Computed values

Calculations on AgAlSiSe₄ [I4̄, #82] with DFT (PBEsol) yield a computed Eg^dir of 2.143 eV.

With DFT (PBEsol), we obtain for Cs₂LiScCl₆ [P3̄m1, #164] a volume of 27.5 Å³ per atom. Experimentally, Cs2LiScCl6 (R-3m) has a volume of 27.66 Å³/atom (diffraction).

With HSE06 hybrid DFT, we obtain for BaZrN2 [P4/nmm] (at 12 GPa) a computed Eg^dir of 1.925 eV. When BaZrN2 (P4/nmm) at ambient pressure is measured, the smallest direct gap is 1.99 eV (298 K, diffuse reflectance).

Calculations on Sc₃Sb₂Te [P3̄m1, #164] with DFT (PBEsol) yield a near-Fermi-level density of states (DOS, window half-width ≈ 0.2 eV) of 0.376 states/eV per atom, a shear modulus (VRH average) of 40.15 GPa, a VRH Young's modulus of 101.2 GPa, a single-crystal elastic constant C11 of 121.0 GPa, a single-crystal elastic constant C12 of 37.33 GPa and a single-crystal elastic constant C13 of 52.77 GPa.

With BEEF-vdW, we obtain for HfO2 [P42/nmc] a volume of 11.4 Å³ per atom. Experiment gives HfO2 (P21/c) a volume of 11.53 Å³/atom (diffraction).

With DFT (PBEsol), we obtain for Hf₂PbGeO₈ [Cmmm, #65] a direction-averaged hole mass mh (harmonic mean) of 1.852 m_e, a shear modulus (VRH average) of 92.13 GPa, a VRH Young's modulus of 239.4 GPa, a Poisson's ratio (Voigt–Reuss–Hill average) of 0.299 and a vL (polycrystal) of 6.040 km/s.

Calculations on Ga₂STe₂ [Cm, #8] with DFT (PBEsol) yield a computed bandgap of 1.30 eV.

With r2SCAN meta-GGA, we obtain for ordered Mg₀.₂₅Cd₀.₇₅Te [C2/m, #12] (remark: doubtful: the cells may differ in a second way, such as a distortion that only some of them made, so their differences needn't come from the stated change) a ⟨dNN⟩ of 2.916 angstrom.

With DFT-LDA, we obtain for cubic tetranickel nitride (-0.8% biaxial strain in the (001) plane) a volume of 9.5 Å³ per atom.

With DFT (PBEsol), we obtain for Ru₂Cu₃ [I4/mmm, #139] a B0 of 225 GPa.

Calculations on Sr2Ir2GaSn [P4mm] with vdW-DF3-opt1 yield a near-Fermi-level density of states (DOS, window half-width ≈ 0.2 eV) of 0.569 states/eV per atom.

Calculations on Sc₄ZrO₄ [I4/m, #87] (on the lattice of Sc4ZrN4) with DFT (PBEsol) yield an ab-plane electron-phonon resistivity at 300 K of 38.55 uOhm cm, a phonon-limited resistivity along the c axis at 300 K of 83.55 uOhm cm, a λ of 0.677 and an electron mean free path λ (300 K) of 2.911 nm.